First-principles data

With optB88-vdW, we obtain for Cs2NaLiGe2F12 (C2) a mean electron mass of 0.62 electron masses.
Calculations on the (110) surface of FeCr2Se4 (C2/m) (6.8 Å film) with HSE (remark: doubtful: it includes the strain energy of another functional's geometry) yield a surface energy of 0.61 J/m².
With SevenNet-l3i5 (machine-learned potential), we obtain for La3CeCo2Ni2N2 (Fmmm) a volume of 18.7 Å³ per atom.
With r²SCAN, we obtain for Ge substituting for Si in A15 W3Si (Pm-3n) (25% Ge) a lattice constant a of 4.925 Å, a mean distance from the doped site to its 12 nearest neighbours of 2.772 Å and a change in volume per atom of 0.725 %.
With PET-MAD-S 1.6 (machine-learned potential), we obtain for rhombohedral magnesium bismuthide (R-3c) a volume of 29.0 Å³ per atom.
With rVV10, we obtain for a sheet of Bi4Sb2Se4Te5 (Cm) (2 layers) a hole mass (harmonic mean over directions) of 0.298 m_e.
With r²SCAN, we obtain for the (110) surface of RhCo4Ga5 (P4/mmm) (6.1 Å film) (remark: doubtful: the cell isn't fully relaxed) a density of states within about 0.2 eV of the Fermi level of 0.561 states/eV per atom, a spin polarisation near the Fermi level of -15.78 % and a largest spin moment on one atom of 1.269 μB.
Calculations on a N_i^× center in monoclinic Ag7Au4Sb (C2/m) (36-atom cell) with r²SCAN yield a largest shift of a host atom of 0.421 Å.
With GGA-PBEsol, we obtain for Ag4C4N4TeS3 (Pm) a calculated band gap of 1.57 eV.
Calculations on a (001) slab of monoclinic Al3Pt2Sr2 (C2/m) (19.4 Å film) with GGA-PBEsol yield a work function of 3.37 eV.
With GGA-PBEsol, we obtain for Cd5Zn2Te7 (R3m) a calculated widest gap near the Fermi level of 0.647 eV and a calculated gap between filled and empty levels of 0.647 eV.
With HSE, we obtain for the (101) surface of TiMo2Ga2 (P4/mbm) (9.1 Å film) (remark: doubtful: the cells may differ in a second way, such as a distortion that only some of them made, so their differences needn't come from the stated change) a density of states within about 0.2 eV of the Fermi level of 0.361 states/eV per atom.
With AM05, we obtain for RhCu3Ga3 (P63/m) a density of states within about 0.4 eV of the Fermi level of 0.358 states/eV per atom.
Calculations on a Cd_In center (site 1 of 2) in trigonal ordered In0.5Ga0.5Se0.25Te0.75 (P3m1) (1 in 8) with vdW-DF-C09 (remark: doubtful) yield a net spin moment of the cell of 0.000 μB and a largest spin moment on one atom of 0.000 μB.
Calculations on SrGa4O7 (C2/c) with mBEEF (remark: doubtful: it includes the strain energy of another functional's geometry) yield an energy of formation of -2.36 eV per atom.
Calculations on a (110) slab of tetragonal Co5Si (P4/mmm) (3.6 Å film) with GGA-PBEsol yield a mean distance to the nearest neighbour of 2.278 Å, a distance between the film's outermost nuclei of 2.315 Å and a shortest distance between two atoms of 2.256 Å.
Calculations on P substituting for O in scheelite-type YVO4 (I41/a) (1 in 16) with r²SCAN+rVV10 yield a calculated widest gap near the Fermi level of 0.738 eV and a calculated gap between filled and empty levels of 0.738 eV. As measured, undoped YVO4 (zircon, I41/amd) has a band gap of 3.8 eV (single crystal, optical absorption and reflectance).
With r²SCAN+rVV10, we obtain for a Ta_Co center in L21 AlCo2Ti (1 in 16) (remark: doubtful) a density of states within about 0.4 eV of the Fermi level of 0.347 states/eV per atom, a spin polarisation near the Fermi level of 57.52 %, a net spin moment of the cell of 10 μB and a largest spin moment on one atom of 1.092 μB.
Calculations on Zr4AsSe5 (C2/m) with r²SCAN+D3(BJ)-ATM yield a density of states within about 0.4 eV of the Fermi level of 0.378 states/eV per atom.
With r²SCAN, we obtain for La3PSe2 (Immm) a density of states within about 0.4 eV of the Fermi level of 0.456 states/eV per atom.
With GGA-PBEsol, we obtain for an Y_Hf center in cubic HfMn4V (F-43m) (1 in 4) a density of states within about 0.4 eV of the Fermi level of 1.416 states/eV per atom, a spin polarisation near the Fermi level of 9.72 %, a net spin moment of the cell of 8.706 μB and a largest spin moment on one atom of 0.630 μB.
With GGA-PBEsol, we obtain for Ta3Mo (Imma) a volume of 17.0 Å³ per atom.
With WC, we obtain for orthorhombic ordered Hf0.5Zr2.5In4 (Cmmm) a density of states within about 0.4 eV of the Fermi level of 0.700 states/eV per atom.
With LDA, we obtain for a (110) slab of cubic AsMnRu2 (Fm-3m) (6.3 Å film) a work function of 4.79 eV.